r²SCAN+U predicts that Co4Nb2O9 (P-3c1) (remark: in its own antiferromagnetic order) has a net magnetization of 0.00 μB per atom.
HSE06 predicts that magnesium aluminate spinel has a computed smallest direct band-gap energy E$_{g}$,dir of 7.20 eV.
Experiment gives MnO (Fm-3m) a band gap of 3.6 eV (298 K). HLE17 gives rock-salt manganese(II) oxide (on the r2SCAN+U structure) a computed band gap E$_{g}$ of 2.66 eV.
When BaLa2ZnO5 (I4/mcm) is measured, the volume is 15.37 Å³/atom (diffraction). PBEsol gives tetragonal BaLa$_{2}$ZnO$_{5}$ (I4/mcm) a cell volume per atom of 14.9 A^3/atom.
In experiments on MnF2 (P42/mnm), the formation enthalpy is -190 kcal/mol (298 K). r²SCAN+D4 predicts that rutile manganese(II) fluoride has a formation energy per atom of -2.92 eV/atom.
MS2 predicts that L12 HfRh$_{3}$ has a net magnetization of 0.00 μB per atom.
rev-vdW-DF2 predicts that cubic gadolinium hexaboride (Pm-3m) has a formation energy per atom of -0.47 eV/atom.
OFR2 gives cubic HoPt$_{3}$ (Pm-3m) a formation energy per atom of -1.09 eV/atom.
r²SCAN+D4 gives CdI2-type manganese(II) iodide a cell volume per atom of 34.0 A^3/atom.
LDA gives rhombohedral perovskite cesium germanium chloride a lattice constant a of 7.276 Å and a lattice constant c of 8.924 Å.
Experimentally, Co2TiSn (Fm-3m) has an ordered moment of 1.03 μB (for Co, Moment per Co). LAK gives Heusler Co2TiSn (Fm-3m) a spin contribution to the Co magnetic moment of 1.49 μ_B and a spin contribution to the Ti magnetic moment of 0.52 μ_B.
When RbBr (Fm-3m) is measured, a = 6.854 Å (NaCl structure). r²SCAN+D3 predicts that rock-salt rubidium bromide has a lattice constant a of 6.865 Å.
When V2O3 (R-3c) is measured, a = 4.952, c = 14.005 Å (corundum, 298 K). B3LYP predicts that corundum-type V2O3 (R-3c) has a lattice constant a of 5.057 Å and a lattice constant c of 13.987 Å.
Measurements on NaNO2 (Imm2) find a formation enthalpy of -359 kJ/mol (rhombic, 298 K). BEEF-vdW predicts that ferroelectric sodium nitrite has a formation energy per atom of -0.91 eV/atom.
As measured, CuAlSe2 (I-42d) has a volume of 21.54 Å³/atom (diffraction). r²SCANh predicts that chalcopyrite copper aluminum diselenide has a cell volume per atom of 21.6 A^3/atom.
Experimentally, ZrCoSb (F-43m) has a longitudinal speed of sound of 5.54 km/s (give or take 0.39, at room temperature, by ultrasonic pulse-echo, on a polycrystal), a transverse speed of sound of 3.123 km/s (polycrystal, 96% dense, ultrasonic pulse-echo) and a Debye temperature of 392 K (polycrystal, from elastic constants, from speeds of sound). PBE predicts that half-Heusler ZrCoSb (F-43m) has a v$_{L}$ of 5.49 km/s, a transverse speed of sound of 3.14 km/s and a T$_{D}$ of 389 K.
LDA predicts that monoclinic K$_{2}$Sn$_{2}$S$_{5}$ (C2/c) has a cell volume per atom of 24.8 A^3/atom.
As measured, CuInSe2 (I-42d) has a longitudinal speed of sound of 4.143 km/s (polycrystal, 295 K, ultrasonic pulse-echo), a transverse speed of sound of 2.1 km/s (diamond-like, literature experiment) and a Debye temperature of 222 K (calorimetric, low-temperature heat capacity). AM05 gives chalcopyrite CuInSe2 (I-42d) a v$_{L}$ of 3.98 km/s, a transverse speed of sound of 2.02 km/s and a T$_{D}$ of 230 K.
When ThS2 (Pnma) is measured, the volume is 22.29 Å³/atom (diffraction). vdW-DF3-opt2 gives cotunnite-type thorium disulfide a cell volume per atom of 22.1 A^3/atom.
In the lab, NaCl (Fm-3m) shows a volume of 21.99 Å³/atom (293 K, diffraction). r2SCAN predicts that rock-salt sodium chloride (Fm-3m) has a cell volume per atom of 22.2 A^3/atom.
In experiments on GaAs (F-43m), the shear modulus is 46.6 GPa, the Young's modulus is 116 GPa, the Poisson's ratio is 0.244 (isotropic average of measured elastic constants), the C11 is 119 GPa (300 K) and the C12 is 56.6 GPa (298 K). r²SCANh predicts that zinc-blende gallium arsenide has an orientation-averaged shear modulus G of 49.7 GPa, a tensile modulus (isotropic) of 122 GPa, an aggregate Poisson's ratio of 0.229, an elastic tensor component C$_{11}$ of 122 GPa, an elastic tensor component C$_{12}$ of 52.0 GPa and an elastic tensor component C$_{13}$ of 52.0 GPa.
In the lab, BiB3O6 (C2) shows a volume of 11.13 Å³/atom (diffraction). BLYP predicts that alpha-bismuth triborate (remark: it relaxed far from the starting structure) has a cell volume per atom of 13.0 A^3/atom.
In the lab, NbS2Cl2 (C2/m) shows a volume of 21.90 Å³/atom (diffraction). SCAN gives monoclinic NbS$_{2}$Cl$_{2}$ (C2/m) a cell volume per atom of 22.4 A^3/atom.
r²SCAN+D4 predicts that monoclinic RbBa$_{2}$P$_{5}$O$_{15}$ (Pc) has a formation energy per atom of -2.70 eV/atom.